Computed values

DFT-PBEsol run on RbNaGeF6 (P312) finished: bulk modulus B0 = 24 GPa
r²SCAN+D4 run on C6H4ClNO (#4), at p = 1.5 GPa (remark: doubtful) finished: direction-averaged hole mass mh (harmonic mean) = 4.957 m_e
SevenNet-0+D3(BJ) (machine-learned potential) run on C10H6Br6N2O2 (#2) (remark: doubtful: it relaxed to a cell whose proportions differ from the given one's by over 8%) finished: G_Hill = 4.65 GPa, modulus of elasticity (Hill average) = 12.06 GPa, νH = 0.298
DFT-PBEsol run on LaY2Ni4Zn2 (#12) finished: density of electronic states g(E) within roughly 0.2 eV on either side of the Fermi level = 0.708 states/eV per atom
DFT-r2SCAN run on ZnTi2Te4 (#12) finished: density of electronic states g(E) within roughly 0.2 eV on either side of the Fermi level = 0.806 states/eV per atom, G_Hill = 24.38 GPa, modulus of elasticity (Hill average) = 63.16 GPa, νH = 0.295, polycrystalline longitudinal elastic wave velocity vl = 3.631 km s⁻¹, vt (polycrystal) = 1.957 km s⁻¹
SevenNet-0 (machine-learned potential) run on Co3Ni2Cu (C2/m) (remark: without LO-TO splitting) finished: highest Γ-point phonon frequency = 253 1/cm
DFT-PBEsol run on Ru3Pt2NiAl2 (#123), under +3.6% shear between [001] and [110] finished: density of electronic states g(E) within roughly 0.2 eV on either side of the Fermi level = 0.926 states/eV per atom, elastic strain energy = 9.365 meV atom⁻¹, stress in shear = 6.275 GPa
DFT-r2SCAN run on In2Sn (#225) finished: density = 6.266 g/cc, average nearest-neighbour interatomic distance = 3.107 Å, unit-cell parameter a = 7.174 Å, average Sn-site bond length (8 nearest neighbors) = 3.107 Å
DD-r²SCANH run on CaB4O7 (#63), +3.6% isotropic strain within the (001) plane finished: theoretical smallest direct gap = 10.20 eV
DFT-r2SCAN run on YRu4Si6 (#121), uniaxial strain ε = -4.5% along [110] finished: cell volume per atom = 16 Å3/atom
DFT-HSE06 run on GeTiO3 (#99), at p = 8 GPa finished: unit-cell parameter a = 3.711 Å, length of lattice vector c = 4.170 Å, density = 4.873 g/cc, average nearest-neighbour interatomic distance = 1.888 Å, shortest Ti nearest-neighbour distance = 1.694 Å, maximum first-shell bond length around titanium = 1.694 Å
PET-OMat-S (machine-learned potential) run on YAB (YAl3B4O12) (R32), at 16 GPa finished: cell volume per atom = 9 Å3/atom; vs measured: YAl3B4O12 (R32) at ambient pressure: volume = 9.02 Å³/atom (diffraction)